First-principles data

According to r2SCAN+rVV10, Ir2Y2LiI2 in R-3m has a cell volume per atom of 26.6 Å³/atom. According to r2SCAN+rVV10, RbIn3Ga2Te8 in C2/m has a cell volume per atom of 33.3 Å³/atom. At the r²SCAN level, Be2Ru in P-62m shows a cell volume per atom of 9.5 Å³/atom. According to r²SCAN, CdSrAsH in P3m1 has a cell volume per atom of 21.4 Å³/atom. According to r2SCAN+rVV10, In2MgS4 in P-3m1 has a cell volume per atom of 23.7 Å³/atom. Experiment gives In2MgS4 (Fd-3m) a volume of 21.80 Å³/atom (diffraction). According to r2SCAN+rVV10, GaO in Pbca has a cell volume per atom of 14.1 Å³/atom. At the r2SCAN+rVV10 level, GeH3F in Cmc2_1 shows a cell volume per atom of 12.8 Å³/atom. According to r²SCAN, PdTa4Hf2 in I4/mmm has a cell volume per atom of 18.5 Å³/atom.